Computed values

## Fe3Co3Zn2C2 (P4mm)
SevenNet-l3i5 (machine-learned potential) results
V/N: 10.6 A^3/atom

## hexagonal tungstic oxide (P6/mmm, No. 191), at a pressure of 8 GPa
PET-OMAD-S (machine-learned potential) results
V/N: 14.4 A^3/atom
experimental value: WO3 (P6/mmm) at ambient pressure: volume 14.99 Å³/atom (diffraction)

## monoclinic In$_5$AlAs$_6$ (Cm, No. 8), uniaxial strain ∥ [010]: +1%
PBEsol results
V/N: 27.2 A^3/atom

## hexagonal gallium(III) nitride, biaxial ε$_∥$ = +3.6%, (11$\bar{2}$0) plane
r2SCAN results
V/N: 12.0 A^3/atom
experimental value: unstrained GaN (P63mc): volume 11.52 Å³/atom (diffraction)

## orthorhombic calcium magnesium silicide (CaMgSi) (Pnma, No. 62)
PET-OMat-S+D3(BJ) (machine-learned potential) results
V/N: 21.8 A^3/atom
experimental value: volume 22.93 Å³/atom (296 K, diffraction)

## monoclinic PtNiPd$_2$Ge$_4$ (Pm, No. 6)
SCAN results
V/N: 15.2 A^3/atom

## cubic lanthanum (La) (Fm$\bar{3}$m, No. 225), at a pressure of 8 GPa
MACE-MPA-0 (machine-learned potential) results
V/N: 29.8 A^3/atom
experimental value: La (P63/mmc) at ambient pressure: volume 37.42 Å³/atom (diffraction)

## tetragonal strontium aluminum tantalate (Sr$_2$AlTaO$_6$) (P4/mmm, No. 123), biaxial ε$_∥$ = +2%, (001) plane
PET-MAD-S 1.6 (machine-learned potential) results
V/N: 12.3 A^3/atom